Task: estimate the SCAN+rVV10 result for BeCsP (#129).
Answer: ΔHf -0.5 eV per atom

Task: estimate the HSEsol result for BC8 Si (+2.4% uniaxial strain along [111]).
Answer: calculated band gap Eg 0.0 eV
Experimentally, unstrained Si (BC8, Ia-3) has a band gap of 0.03 eV (direct).

Q: What does EAM (force field) give for Cu4Ag2Pt (#139) (remark: doubtful: it relaxed to a cell whose proportions differ from the given one's by over 8%)?
A: The elastic stiffness c44 is 45.37 GPa, the νH is 0.380, the vL (polycrystal) is 3.743 km/s, the shear sound speed (polycrystalline) is 1.646 km/s and the θD^el is 223.1 K.

Q: What does PET-OMAD-S (machine-learned potential) give for ordered CoGa0.5Al0.5 (#123)?
A: The elastic stiffness c44 is 130.2 GPa, the νH is 0.290, the vL (polycrystal) is 6.174 km/s, the shear sound speed (polycrystalline) is 3.356 km/s and the θD^el is 496.1 K.

Q: What does PET-OMat-S (machine-learned potential) give for Y3SbTe2 (#164) (remark: without LO-TO splitting)?
A: The highest Γ-point phonon frequency is 171 1/cm.

Task: estimate the r2SCAN0 result for ordered GaP0.25As0.75 (#6).
Answer: calculated smallest direct gap 2.437 eV
In experiments on GaP0.25As0.75 (alloy, F-43m), the band gap is 1.72 eV (film, photoluminescence).

Q: What does DFT-LDA give for Cd2Zn4S5Se (R3m) (remark: doubtful: it includes the strain energy of another functional's geometry)?
A: The ΔHf is -0.7 eV per atom.

Q: What does DFT (r2SCAN) give for SnSiGe2 (P-4m2)?
A: The V/N is 25 Å³/atom.

Task: estimate the hybrid DFT (HSE06) result for Zn3HgSe2Te2 (#160) (+1% uniaxial strain along [1-100]).
Answer: V/N 28 Å³/atom

Q: What does SevenNet-l3i5 (machine-learned potential) give for PbFe (#65)?
A: The maximum zone-centre phonon frequency ω_max of the modelled cell is 179.3 1/cm.

Task: estimate the r2SCAN-L result for AlY (#221).
Answer: electronic DOS in a window of about ±0.4 eV centered on the Fermi energy 0.418 states/eV per atom

Task: estimate the mBEEF result for Ta2NiAl3 (R-3m).
Answer: ΔHf -0.5 eV per atom

Q: What does DFT (PBEsol) give for ordered Ga0.25Al0.75N (#160) (at 12 GPa)?
A: The V/N is 10 Å³/atom.

Q: What does DFT-LDA give for NbSe (P-6m2)?
A: The electronic DOS in a window of about ±0.4 eV centered on the Fermi energy is 0.707 states/eV per atom.

Task: estimate the rSCAN result for Sc2CsRbTe4 (#187).
Answer: harmonic mean of the directional hole effective masses 0.371 m_0

Q: What does LAK give for NbAlPbSrO6 (#216) (remark: doubtful: the cell and its end members may not have kept one structure)?
A: The mixing energy relative to Sr2AlNbO6 and Pb2AlNbO6 in the Fm-3m structure is -0.032 meV per atom.

Task: estimate the DFT (PBEsol) result for In2Zn2MgSe6 (#1) (+2% biaxial strain in the (100) plane, other dimensions held).
Answer: min. optical phonon freq. at Γ (imag. as negative) 44.98 1/cm

Q: What does hybrid DFT (HSE06) give for AlNaSe2 (#15)?
A: The calculated band gap Eg is 3.6 eV.

Q: What does EV93 give for HgZn7S6Te2 (P3m1) (remark: doubtful)?
A: The average high-frequency dielectric constant is 6.381 and the long-wavelength index of refraction (isotropic average) is 2.526.

Task: estimate the DFT (r2SCAN) result for Ca2CdO3 (P-3m1).
Answer: V/N 13 Å³/atom

Task: estimate the PET-OMat-S (machine-learned potential) result for Bi2Co2VTi (#115).
Answer: ΔHf 0.0 eV per atom

Q: What does r2SCAN+SOC give for Zn2C3 (#12)?
A: The calculated smallest direct gap is 1.532 eV.

Q: What does DFT-LDA give for Cu3Si (#139)?
A: The electronic DOS in a window of about ±0.2 eV centered on the Fermi energy is 0.221 states/eV per atom and the ⟨vF⟩ is 9.137 10⁵ m/s.

Q: What does PET-OMat-S+D3(BJ) (machine-learned potential) give for HP1-SiS2 (+0.8% uniaxial strain along [010]) (remark: without LO-TO splitting)?
A: The highest Γ-point phonon frequency is 594 1/cm.
Measurements on unstrained SiS2 (bulk chain structure of edge-sharing tetrahedra, Ibam) find a highest zone-centre phonon of 630 cm⁻¹ (Raman).